DFT results

## SrCaCo2N2 [Pmmm]
r²SCAN results
crystallographic density Dx: 4.69 g/cc
energy relative to the most stable decomposition products: 16 meV atom⁻¹
energy of cohesion: 4.45 eV/atom

## (110)-oriented RuGa₂Al surface [P4₂/mnm]
r²SCAN results
E_surf: 1.50 J m-2

## Fe4GaGeTe3 [P-3m1], double counting: fixed, bands: r2scan, kelvin: 600, wavelength: 5000
r²SCAN+DMFT at 600 K with no U on the anions and a fixed double counting, paramagnetic, from the conductivity under 0.5 eV results
plasma energy from the DMFT conductivity integrated up to 0.5 eV: 2.27 eV

## zircon-type YAsO4 [I41/amd], (100) surface
r²SCAN results
E_surf: 0.71 J m-2

## Sc₃Se₄ [Pm3̄m], start: r²SCAN
G0W0 from r²SCAN results
G0W0 quasiparticle lifetime of electrons 2 eV above the Fermi level: 3.1 fs
G0W0 electron inelastic mean free path at 2 eV: 0.7 nm
G0W0 hole lifetime at 2 eV: 8.0 fs
inelastic mean free path (IMFP) of 2 eV holes from G₀W₀: 4.1 nm
G0W0 electron inelastic mean free path at 5 eV: 0.8 nm

## K2Sn2O3 [Pmmn]
r²SCAN+rVV10 results
crystallographic density Dx: 4.23 g/cc
energy relative to the most stable decomposition products: -47 meV atom⁻¹
energy of cohesion: 4.11 eV/atom
experiment: K2Sn2O3 (rhombohedral, R-3m): density 3.98 g/cm³

## MoBO₃ [P6₃/m]
r²SCAN+U results
largest atomic magnetic moment: 1.76 μB
saturation magnetisation μ_0M_s: 0.00 T
ferromagnetic stabilization energy relative to the lowest competing magnetic order: -145 meV per magnetic atom

## TiTaBi₂ [P4mm]
r²SCAN+D4 results
G-modulus: 22 GPa
tensile modulus: 57 GPa

## (101̄)-oriented Cs₂CdGeTe₄ surface [C2]
r²SCAN+rVV10 results
E_surf: 0.21 J m-2

## Rb₇Na₃Er₄(IO₃)F₂₁ [R3m]
G0W0 from r²SCAN results
remark: 4f levels left out
computed G0W0 direct quasiparticle gap: 8.49 eV

## CdMnFe₄O₈ [F4̄3m]
r²SCAN+U results
largest atomic magnetic moment: 4.01 μB
saturation magnetisation μ_0M_s: 1.08 T
ferromagnetic stabilization energy relative to the lowest competing magnetic order: -90 meV per magnetic atom

## orthorhombic lanthanum gallate
HSE results
computed minimum direct energy gap: 5.56 eV
crystallographic density Dx: 7.23 g/cc
energy relative to the most stable decomposition products: 14 meV atom⁻¹
experiment: band gap 4.4 eV, density 7.208 g/cm³ (perovskite, from unit-cell volume)

## InAl₃N₄ [Pmn2₁]
HSE results
computed minimum direct energy gap: 3.98 eV
computed SOC-corrected band gap: 3.98 eV
crystallographic density Dx: 4.56 g/cc
energy relative to the most stable decomposition products: 41 meV atom⁻¹

## MgZn3N2I2 [Pbca], (102) surface
r²SCAN+rVV10 results
E_surf: 0.66 J m-2

## VRe₄N₃ [P6̄m2]
r²SCAN results
crystallographic density Dx: 16.25 g/cc
energy relative to the most stable decomposition products: 10 meV atom⁻¹
energy of cohesion: 6.55 eV/atom
total density of states (TDOS) at EF: 0.29 per eV per atom

## Sb₄TeS₅ [Pmn2₁]
DD-r²SCANH with spin-orbit coupling results
energy by which the lowest direct gap exceeds the band gap with the DD-r2SCANH functional: 0.10 eV

## ScSbO₄ [Cmmm]
r²SCAN results
ε_elec from r2SCAN: 4.14

## NaBi₃ [Pmmm]
r²SCAN results
polarization contrast in reflectance at 633 nm: 51 points

## (112)-oriented ScAu₃ surface [I4/mmm]
r²SCAN results
E_surf: 0.98 J m-2

## PbYMn₂Te₈ [Pmma]
r²SCAN+rVV10 results
average volume per atom: 31.7 Å^3/atom

## LaPt2Si2 [I4/mmm]
r²SCAN results
average volume per atom: 18.4 Å^3/atom

## Li3TlF6 [P31c]
r²SCAN+rVV10 results
crystallographic density Dx: 5.27 g/cc
energy relative to the most stable decomposition products: 58 meV atom⁻¹
energy of cohesion: 3.94 eV/atom

## TiAuAl [P63/mmc]
r²SCAN results
bulk modulus B: 137 GPa

## Bi₂GaAsTe₆ [P3m1]
r²SCAN+rVV10 results
G-modulus: 17 GPa
tensile modulus: 42 GPa